ordered Ga0.6Al0.4P0.4Sb0.6 (R3m, no. 160), (11-20) surface plane, 4.1 Å thick layer; DFT-LDA (remark: doubtful: it includes the strain energy of another functional's geometry); surface energy 0.6 J/m²
Al4Ga2N3P3 (Cm, no. 8), neutral point defect V_{Al} (site 2 of 4), simulation box of 48 atoms; r²SCAN; largest shift of a host atom 0.720 Å
AgAl3Ni (I4mm, no. 107); r²SCAN; density of states within about 0.4 eV of the Fermi level 0.399 states/eV per atom
CuInO3 (R3m, no. 160); OFR2 (remark: doubtful: it includes the strain energy of another functional's geometry); formation energy -1.1 eV per atom
CdPbP2 (I-42d); PET-MAD-S 1.6 (machine-learned potential); formation energy 0.0 eV per atom
Pb4Se2SnTe3 (I4mm, no. 107), (100) surface plane, 6.7 Å thick layer; WC; electron affinity 4.0 eV
ordered In0.5Ga0.5P0.5As0.5 (R3m, no. 160), neutral point defect V_{P} (site 2 of 4), simulation box of 48 atoms; vdW-DF-C09 (remark: doubtful: the moment doesn't fit the electron count, so bands are partly filled on this k-mesh); calculated gap between filled and empty levels 0.000 eV
ScHfNi (Pnma), (001) surface, 11.4 Å film; HSE; calculated band gap 0.0 eV
InSc2Se (R-3m, no. 166), point defect Sn_{In}, substitution level 1/7; r2SCAN+SOC (remark: doubtful: it includes the strain energy of another functional's geometry); substitution energy -0.4 eV
Ti5Ga2Sn (Fmmm), neutral Ti vacancy (site 1 of 3), 32-atom cell, from the pure elements; MACE-MPA-0 (machine-learned potential); formation energy 1.8 eV
As2BIn2P (Imm2, no. 44), (100) surface plane, 7.6 Å thick layer; r²SCAN (remark: doubtful: the gap is so narrow that the bands may be crossed or inverted); calculated band gap 0.1 eV
RuSi2Ti2 (P4/mbm, no. 127), (100) surface plane, 6.1 Å thick layer; HSE; work function 4.4 eV
H2SSeY2 (P-3m1, no. 164); r²SCAN; lattice constant a 3.804 Å; lattice constant c 7.635 Å
YZnSn (P63/mmc), Pb substituting for Sn, 1 in 12; HSE; substitution energy 0.4 eV
Pd3AuSn2Sb6 (R-3), neutral Pd interstitial, 24-atom cell; optB86b-vdW; density of states within about 0.4 eV of the Fermi level 0.425 states/eV per atom
SbSc2Te (R-3m, no. 166); GGA-PBEsol; density of states within about 0.4 eV of the Fermi level 0.513 states/eV per atom
ordered InP0.75As0.25 (P3m1, no. 156), (11-20) surface plane, 10.5 Å thick layer; HSE; calculated smallest direct gap 1.831 eV
BiP3S4Y4 (I-42m, no. 121); DFT-LDA (remark: doubtful: it includes the strain energy of another functional's geometry); energy of mixing from YBiS and YPS in the P4/nmm structure 11.49 meV/atom
La2Ni2O5 (P4_2/m, no. 84), (110) surface plane, 9.3 Å thick layer; PBEsol+U (remark: doubtful: it includes the strain energy of another functional's geometry); surface energy 1.4 J/m²
ordered SrNa2Se1.5S0.5 (Cm, no. 8); DFT-LDA (remark: doubtful: it includes the strain energy of another functional's geometry); energy of mixing from SrNa2S2 and SrNa2Se2 in the P-3m1 structure 3.961 meV/atom
AlPd2SrZn (I-4m2, no. 119); OFR2 (remark: doubtful: it includes the strain energy of another functional's geometry); formation energy -0.6 eV per atom
NaO2Ru (Pnnm, no. 58); GGA-PBEsol; volume 10 Å³ per atom [measured: NaO2Ru (R-3m): volume = 10.84 Å³/atom (diffraction)]
wolframite-type InVO4 (P2/c), Ru substituting for In, 1 in 8; HSE; calculated gap between filled and empty levels 1.931 eV; net spin moment of the cell 1 μB; largest spin moment on one atom 0.726 μB
BeS2Zn (Pmn2_1, no. 31); WC; mean electron effective mass 0.39 electron masses